Computed values

NbVB$_2$ (Amm2, no. 38) by LDA → volume 10 Å^3/atom
β-Ge$_3$N$_4$ (P6$_3$/m, no. 176), +3.6% shear, axes [1$\bar{1}$00] and [11$\bar{2}$0] by PBEsol → ε$_s$ 10; vs experiment: Ge3N4 (phase not stated): static permittivity 6.5 (film)
GaSF (R3m), at 8 GPa by BLYP+D3(BJ) → computed minimum direct energy gap 3.387 eV
LiCaIrH6 (F-43m) by r2SCAN+SOC → computed minimum direct energy gap 3.590 eV
MnIr$_3$ (P4/mmm, no. 123), +1.5% (110) biaxial strain by PBEsol (remark: not the ground state) → volume 14 Å^3/atom
CrB$_4$ (Immm, no. 71), +0.8% uniaxial strain parallel to [100] by r²SCAN → near-Fermi-level density of states (DOS, window half-width ≈ 0.2 eV) 0.110 states/eV per atom, strain energy E$_s$ 0.704 meV per atom, uniaxial stress (+ tensile, − compressive) 3.687 GPa
Rb$_2$N$_3$I (P4/mbm, no. 127) by r²SCAN → heat of formation -0.8 eV per atom
WPt$_3$Zn$_2$ (P4/mmm, no. 123) by AM05 → near-Fermi-level density of states (DOS, window half-width ≈ 0.2 eV) 0.401 states/eV per atom
Sn$_3$Pb$_2$Si$_3$ (P3m1, no. 156) by PBEsol → heat of formation 0.3 eV per atom
CsRb$_4$I$_5$ (Immm, no. 71) by LDA → volume 47 Å^3/atom
HfGeO4 (Cmmm), +1% biaxial strain in the (001) plane by r²SCAN → frequency of the lowest Γ-point optical mode (negative values denote imaginary frequencies) 146.2 1/cm
RhAsS (P2$_1$3, no. 198) by PET-OMAD-S (machine-learned potential) → shear modulus (VRH average) 84.13 GPa, Hill Young's modulus E$_H$ 212.6 GPa, elastic stiffness c11 299.9 GPa, elastic stiffness c12 74.95 GPa, elastic stiffness c44 69.19 GPa, Poisson's ratio from the Hill-averaged bulk and shear moduli 0.264
Cd$_3$Zn$_2$Se$_2$Te$_3$ (R3m, no. 160), +1.5% (0001) biaxial strain by r2SCAN+D3(BJ) → volume 30 Å^3/atom
Rb$_2$HfCl$_4$Br$_2$ (I4/m, no. 87) by optB88-vdW → volume 30 Å^3/atom
Ba2BrIO (C2/m, #12) by r²SCAN (remark: doubtful) → hole effective mass m$_h$* harmonically averaged over directions 6.017 mₑ
CaZn$_2$P$_2$ (P$\bar{3}$m1, no. 164), -1.5% (0001) biaxial strain by PBEsol → volume 18 Å^3/atom; vs experiment: unstrained CaZn2P2 (P-3m1): volume 19.31 Å³/atom (diffraction)